Q: What does DFT-r2SCAN give for 4H-zinc sulphide (started as P63mc (form 2))?
A: The V/N is 19.6 Å3/atom.
When it is measured, the volume is 19.81 Å³/atom (4-layer polytype, diffraction).

Q: What does PBE+U give for NaLi₂Mn₆O₁₂ (P3̄)?
A: The net magnetization is 1.00 Bohr magnetons per atom.

Task: estimate the DFT-HSE06 result for Cu2O (Pn-3m) (+1.5% shear strain between [001] and [110]).
Answer: computed band gap Eg 1.94 eV
In the lab, unstrained Cu2O (cuprite, Pn-3m) shows a band gap of 2.17 eV.

Q: What does DFT-PBEsol give for SnGe₂Si₂ (R3m) (at 4 GPa)?
A: The V/N is 22.9 Å3/atom.